{"formula": "β′-AuZn", "xc": "PBE", "DOS within ~0.2 eV of E_F [states/eV per atom]": 0.241, "mean Fermi speed [10⁵ m/s]": 15.21}
{"formula": "orthorhombic SiSe2", "case": "ε_biax = +1% in the (100) plane", "xc": "r2SCAN+rVV10", "directional harmonic mean hole mass ⟨1/m_h*⟩⁻¹ [m_0]": 1.281}
{"formula": "TiNbSiGe", "sg": "Pmm2, #25", "case": "(001) plane strained biaxially by +2%, remaining dimensions unchanged", "xc": "r2SCAN", "DOS within ~0.2 eV of E_F [states/eV per atom]": 0.513, "strain energy [meV/atom]": 14.99, "average in-plane normal stress (+ tensile, − compressive) [GPa]": 7.365}
{"formula": "Li2TaNbO6", "sg": "R3, #146", "case": "+1.6% uniaxial deformation along [0001]", "xc": "PBEsol", "directional harmonic mean hole mass ⟨1/m_h*⟩⁻¹ [m_0]": 1.786}
{"formula": "Hf4ZrC2N3", "sg": "Imm2", "case": "+1% biaxial strain in the (001) plane", "xc": "TPSS", "DOS within ~0.2 eV of E_F [states/eV per atom]": 0.267}
{"formula": "CoPd2Mn", "sg": "Cm, #8", "xc": "MACE-MPA-0 (machine-learned potential)", "bulk elastic modulus [GPa]": 137}
{"formula": "InGaP2", "sg": "P3m1, #156", "case": "ε_biax = -0.75% in the (10-10) plane", "xc": "PBE", "atomic volume [Å3/atom]": 23}
{"formula": "Se", "sg": "P3_121, #152", "xc": "PBE+D3(BJ)", "atomic volume [Å3/atom]": 24, "measured": "volume 27.26 Å³/atom (diffraction)"}